Calculated properties

CdHgSeTe (I2_12_12_1) by PET-MAD-S 1.6+D3(BJ) (machine-learned potential) => average volume per atom 31.7 Å³/atom
Ba2Mg4Se5S (C2) by DFT-PBEsol => average volume per atom 25.2 Å³/atom
HfIrCu (Cmcm) by DFT-PBEsol => average volume per atom 15.8 Å³/atom
YScC (P2/m) by DFT-HSE06 => average volume per atom 20.3 Å³/atom
NbNiCuAl (F-43m) by MACE-MPA-0 (machine-learned potential) => average volume per atom 13.8 Å³/atom
Zr2Ti3VO2 (Imm2) by DFT-PBEsol => average volume per atom 14.0 Å³/atom
Li2Ba2BiAs (P-6m2) by PET-OMat-S+D3(BJ) (machine-learned potential) => average volume per atom 29.3 Å³/atom
YIn4GaN6 (C2/m) by DFT-r2SCAN => average volume per atom 12.5 Å³/atom
NaSc2BiO6 (R3), at 4 gigapascals by revPBE0+SOC => average volume per atom 12.5 Å³/atom
LiNbOsSn (F-43m) by mBEEF => average volume per atom 15.4 Å³/atom
LaInTe2 (R3m), uniaxial strain ∥ [11-20]: +1% by DFT (LDA) => average volume per atom 34.8 Å³/atom
Ba2CaB2O6 (R-3m) by DFT (LDA) => average volume per atom 13.0 Å³/atom [measured: Ba2CaB2O6 (C2/m): volume = 13.76 Å³/atom (diffraction)]
KNaRb2Se2 (P4mm) by DFT-PBEsol => average volume per atom 35.2 Å³/atom
Sr2Ru4Ge2AsP (Amm2) by GAM => average volume per atom 19.1 Å³/atom
PbRuTeO6 (P312) by DFT-PBEsol => average volume per atom 14.1 Å³/atom
silver hexafluorotitanate (P-31m) by DFT-HSE06 => average volume per atom 15.1 Å³/atom